Calculated properties

| crystal | space group | system | lab value | functional | shear modulus [GPa] | Young's modulus [GPa] |
|---|---|---|---|---|---|---|
| NdTaO4 | Pnma | - | - | r2SCAN+rVV10 | 66.8 | 171 |
| BaBr6 | C2/c | - | - | r2SCAN | 3 | 9 |
| PtPdHg2Te4 | P-3m1, #164 | - | - | r2SCAN | 10 | 28 |
| marcasite-type OsAs2 | - | - | - | PBE | 119 | 288 |
| CeThN2 | I41/amd | no spin | - | r2SCAN | 87 | 222 |
| WB3P5 | P63mc | no spin | - | r2SCAN | 143 | 332 |
| Be3NiTc2 | P6_3/mmc, #194 | - | - | r2SCAN | 150 | 374 |
| Ru7Sc4SiAs5 | Amm2, #38 | - | - | r2SCAN | 108 | 271 |
| Ir2SrSiAs | P4/nmm, #129 | - | - | r2SCAN | 71 | 170 |
| ScLiGe | P-62m, #189 | - | - | r2SCAN | 57.2 | 135 |
| CeReFeB6 | Imm2 | - | - | r2SCAN | 179 | 437 |
| CuSbCl | P-3m1 | - | - | r2SCAN+rVV10 | 16 | 42 |
| NiLuP | P6_3/mmc, #194 | - | - | r2SCAN | 72 | 183 |
| Ce2O2CN2 | P-3m1, #164 | - | - | r2SCAN | 21 | 59 |
| Ta2CeCsO7 | P4/mmm, #123 | - | - | r2SCAN | 44 | 112 |
| defect chalcopyrite In2CdTe4 | - | - | - | r2SCAN+rVV10 | 15 | 38 |
| Hf4Sb2H | I4mm, #107 | - | - | r2SCAN | 27 | 76 |
| damiaoite (In2Pt) | - | ISPIN = 1 | - | r2SCAN | 31 | 86 |
| InRhCe | P-62m, #189 | - | - | PBE | 24.6 | 68 |
| GaNi | P2_13, #198 | - | - | PBE | 61.3 | 161 |
| SnHgCs2Po4 | P4/nbm, #125 | - | - | r2SCAN+rVV10 | 9 | 24 |
| wurtzite CoO | P63mc | - | CoO (Fm-3m): Young's modulus = 170 GPa; CoO (cubic, Fm-3m): shear modulus = 70 GPa (293 K, polycrystal average from single-crystal data) | r2SCAN+U | 34.7 | 96 |
| TmNi3IrB4 | Pmn21 | - | - | PBE | 78 | 208 |
| ZrHfO2F4 | C2, #5 | - | - | r2SCAN | 48 | 129 |
| KLi4Eu2Sb4 | Immm | - | - | r2SCAN | 23.7 | 56 |
| Ir2Os2Ni | I4/mmm, #139 | - | - | r2SCAN | 205 | 512 |
| MoAlLi6O7F | F-43m, #216 | - | - | r2SCAN | 108 | 268 |
| Ru2ZrSn | Fm-3m | - | - | r2SCAN | 115 | 291 |
| UB2 | P6/mmm | - | shear modulus = 145.5 GPa (polycrystal, resonant ultrasound), Young's modulus = 316.3 GPa (polycrystal, resonant ultrasound) | r2SCAN | 213.7 | 476 |
| NiIrZn2Ge | P3m1 | - | - | r2SCAN | 42 | 116 |
| MgIrSb | F-43m | - | - | r2SCAN | 40 | 107 |
| InNiLu | P-62m, #189 | - | - | r2SCAN | 33 | 90 |